Calculated properties

* Cu2Al3 (space group P-3m1), -1% uniaxial strain along [11-20]: PBEsol (remark: without LO-TO splitting) highest-frequency Γ mode without LO–TO splitting 356 1/cm
* Zr2TaSiC4 (space group P3m1), -1.5% biaxial strain in the (11-20) plane: HSE06 theoretical band gap 0.00 eV
* TiRhAs (space group F-43m, #216): PBEsol hole effective mass m_h* harmonically averaged over directions 0.590 m_e, isotropic shear modulus μ (Hill approximation) 59.92 GPa, E_Hill 161.2 GPa, elastic constant C11 229.2 GPa, elastic constant C12 145.1 GPa
* Y2AlSi2 (space group Immm): optB88-vdW mean atomic volume 20.4 Å³/atom; vs experiment: volume 20.17 Å³/atom (diffraction)
* LaSc2InN4 (space group I4/mmm): PET-OMAD-S (machine-learned potential) E_f -1.06 eV atom⁻¹
* ZnSn5 (space group Cmmm, #65): PBEsol mean atomic volume 24.6 Å³/atom
* BeZn4Se2Te3 (space group Cm, #8), P = 2 GPa: GW (G₀W₀@HSE06) theoretical band gap 2.82 eV
* RbLiI2 (space group Cmcm): MACE-MPA-0 (machine-learned potential) mean atomic volume 41.6 Å³/atom
* KAuS (space group Cmcm): PBEsol theoretical minimum vertical band gap 2.140 eV
* Mg2CdZn2O5 (space group I-4m2): PBEsol elastic constant C13 114.1 GPa, elastic constant C33 145.2 GPa, elastic constant C44 53.74 GPa, ν_H 0.372, longitudinal wave velocity of the polycrystalline aggregate 5.932 km/s, speed of sound (shear waves, polycrystal) 2.680 km/s
* BaPb4SnS6 (space group C2/m): PBEsol electron band mass 0.19 m_e
* Sr2Cr3As2O2 (space group I-4m2), -3% biaxial strain in the (001) plane, other dimensions held: PBEsol (remark: without LO-TO splitting) highest-frequency Γ mode without LO–TO splitting 611 1/cm
* KYF4 (space group P4/mmm): PBEsol mean atomic volume 15.0 Å³/atom; vs experiment: KYF4 (P32): volume 16.39 Å³/atom (293 K, diffraction)
* Ba2ZnAl (space group P4/mmm, #123): LAK E_f -0.09 eV atom⁻¹
* InMoO4F (space group C2/m, #12): r2SCAN+D3(BJ) theoretical band gap 4.40 eV
* LaAuTe (space group P4/nmm, #129): r2SCAN theoretical band gap 0.00 eV
* Nb2VB4 (space group Immm, #71): r2SCAN min. optical phonon freq. at Γ (imag. as negative) 204.9 1/cm
* BiInF6 (space group R-3, #148): PET-MAD-S 1.6 (machine-learned potential) (remark: doubtful: it relaxed to a cell whose proportions differ from the given one's by over 8%) isotropic shear modulus μ (Hill approximation) 13.86 GPa, E_Hill 32.58 GPa, elastic constant C11 26.34 GPa, elastic constant C12 0.42 GPa, elastic constant C13 19.08 GPa, elastic constant C33 59.14 GPa
* Ti2AgNiAl2 (space group P-6m2): EAM (force field) mean atomic volume 16.9 Å³/atom
* CsNaPH (space group P3m1, #156): SG4 mean atomic volume 26.4 Å³/atom
* CoSn2 (space group Fm-3m, #225), (001) in-plane biaxial strain of -1%: WC mean atomic volume 18.9 Å³/atom; vs experiment: unstrained CoSn2 (I4/mcm): volume 18.42 Å³/atom (diffraction)
* Rb2AuH5 (space group I4mm, #107), (001) in-plane biaxial strain of +2.4%: mBJ theoretical minimum vertical band gap 2.800 eV
* Rh3NiGa2 (space group P-3m1, #164), +2.25% [0001]/[11-20] shear strain: rMS-RPBEl density of states N(E) averaged over approximately E_F ± 0.2 eV 0.512 states/eV per atom, spin polarization near the Fermi level -47.49 %, maximum local spin moment 1.013 μ_B
* Ca6SeTe3S2 (space group C2, #5): HSE06 maximum phonon frequency at Γ (simulation cell) 249.9 1/cm, alloy formation enthalpy from the C2/m parent compounds Ca6SeTe5 and Ca6SeS5 43.06 meV atom⁻¹
* L11 PdAg: r2SCAN density of states N(E) averaged over approximately E_F ± 0.4 eV 0.707 states/eV per atom, maximum phonon frequency at Γ (simulation cell) 179.1 1/cm
* Y2Pt3PdAl2 (space group P3m1, #156): PBEsol K_0 135 GPa
* BaCa2Zn (space group P4/mmm, #123): MACE-MPA-0 (machine-learned potential) (remark: without LO-TO splitting) highest-frequency Γ mode without LO–TO splitting 150 1/cm
* Be4Te3O (space group P-43m): PBEsol E_f -0.58 eV atom⁻¹
* Be2HgZnS4 (space group P3m1): PBEsol theoretical minimum vertical band gap 1.056 eV
* V2In (space group I4/mmm, #139), uniaxial [001] strain of -1.5%: r2SCAN average transverse strain 0.393 %
* FrBiBr6 (space group R-3, #148), (11-20) in-plane biaxial strain of +2.25%: PBEsol theoretical minimum vertical band gap 0.472 eV
* CoCu (space group Pm-3m, #221): HISS (remark: doubtful) elastic constant C11 127.1 GPa, elastic constant C12 104.0 GPa, elastic constant C44 -176.7 GPa